Calculated properties

formula  symmetry  case  experimental value  method  remark  volume [Å³ per atom]
two-layer pseudowollastonite (CaSiO3)  C2/c  -  volume = 13.27 Å³/atom (diffraction)  PET-MAD-S 1.6+D3(BJ) (machine-learned potential)  -  13
B2NP  Pmc21  -  -  LDA  -  8
ordered Ga0.75Al0.25As0.5Sb0.5  Pmm2  -  -  PBEsol  -  26
rocksalt NV  Fm-3m  -  volume = 8.82 Å³/atom (293 K, diffraction)  r2SCAN  -  9
AlBa3FO4  I4/mcm  -  -  r²SCAN+D3(BJ)-ATM  -  17
Pd  Fm-3m  -  volume = 14.71 Å³/atom (diffraction)  SCAN  -  15
CsCuSe  Cmcm  -1.2% uniaxial strain parallel to [100]  -  optPBE-vdW  -  37
MnOsAl  P4/nmm  -  -  PET-OMat-S (machine-learned potential)  -  13
Hf2Ti2Se5S3  P1  -  -  rVV10  -  23
CoGe  Pnma  (010) biaxial strain, ε = -1%  -  r2SCAN  -  13
ordered Sn0.125Si0.875  Amm2  -  -  GFN1-xTB (tight binding)  -  23
IrTa7  Pm-3  -  -  r2SCAN  -  18
BiHgLiMg  F-43m  -  -  PET-OMat-S (machine-learned potential)  -  23
Nb2RhV  P4/mmm  (001) biaxial strain, ε = +3%  -  PET-OMAD-S (machine-learned potential)  -  16
TiAlC2  P4/mmm  -  -  r²SCAN-L  -  10
Ga4InRhY  P4/mmm  -  -  PBEsol  -  18
Li4CdN2  R-3m  -  -  r2SCAN  -  11
ScSnIO6  P312  -  -  HSE06  -  14
Li2MgCdN2  R3m  -  -  PET-OMat-S (machine-learned potential)  -  12
ordered BaMg0.5Cd1.5Ge2  C222  (001) biaxial strain, ε = +0.5%  -  PET-OMAD-S (machine-learned potential)  -  24
AgCo2NbNi2  Imm2  -  -  HSE06  doubtful  13
CaGeIn4S8  R3m  -  -  r2SCAN  -  24
As2CaLi4  R-3m  -  -  r2SCAN  -  18
Al6AsP2Sb3  P3m1  -  -  r2SCAN  -  25